1. Li3Sc5Pt4Si4 (P-43m): r2SCAN V/N 15.3 Å3/atom
2. Sc2CCl2 (R-3m): r2SCAN V/N 18.7 Å3/atom
3. Ba3RuON4 (I4/mcm): r2SCAN V/N 18.1 Å3/atom
4. CsHSO3 (R3m): PBE V/N 19.2 Å3/atom
5. Gd2RhAl6Si4 (R-3m): r2SCAN V/N 19.4 Å3/atom
6. Ni2Si (I4/mmm): r2SCAN V/N 10.6 Å3/atom; vs observed: Ni2Si (P63/mmc): volume 10.22 Å³/atom (diffraction)
7. LiFeI4 (I-4): r²SCAN+rVV10 V/N 37.3 Å3/atom
8. Ni3FeO4 (Cmmm): r²SCAN+U V/N 9.4 Å3/atom